We ran PBE0@PBE on a (010)-oriented surface of M'-YTaO4 (5.5 Å thin film) and found that its VBM depth below vacuum is 9.27 eV.

When a two-dimensional crystal of Mg2Cd2I5Cl3 is calculated with PW91, the VBM depth below vacuum is 6.13 eV.

When a (010)-oriented surface of ordered Ge0.5Sn0.5O2 in #65 (10.0 Å thin film) is calculated with DFT (PBE), the VBM depth below vacuum is 7.16 eV.

When a two-dimensional crystal of ordered HfS1.5Se0.5 in #8 (1-layer) is calculated with rVV10, the VBM depth below vacuum is 6.15 eV.

When a sheet of 1T-HfS2 in P-3m1 (2 layers) is calculated with DFT (LDA), the VBM depth below vacuum is 6.49 eV.

We ran DFT (PBEsol) on a (11-20)-oriented surface of GaAlNP in #156 (7.0 Å thin film) and found that its VBM depth below vacuum is 5.26 eV.

We ran DFT (PBEsol) on a (110)-oriented surface of HfSnS4 in #74 (7.7 Å thin film) and found that its VBM depth below vacuum is 6.18 eV.

We ran r²SCAN+D3(BJ) on a two-dimensional crystal of paraguanajuatite (Bi2Se3) (N = 3 layers) and found that its VBM depth below vacuum is 5.80 eV.

When a (11-20)-oriented surface of MgIn2HfO6 in #164 (7.0 Å thin film) is calculated with HSE06@PBE, the VBM depth below vacuum is 7.05 eV.

We ran rev-vdW-DF2 on a two-dimensional crystal of 3R-WS2 in #160 (N = 3 layers) (remark: doubtful) and found that its VBM depth below vacuum is 5.30 eV. When WS2 (R3m) is measured, the ionisation energy is 5.74 eV (film, 1 layer).

We ran PBE+D3 on the (11-20) surface of Hg2SSe in P3m1 (4.3 Å film) and found that its VBM depth below vacuum is 5.54 eV.

When a (10-11)-oriented surface of rhombohedral In2O3 (6.9 Å thin film) is calculated with HSE06@PBE, the VBM depth below vacuum is 9.08 eV. Measurements on In2O3 (Ia-3) find an ionisation energy of 8.15 eV.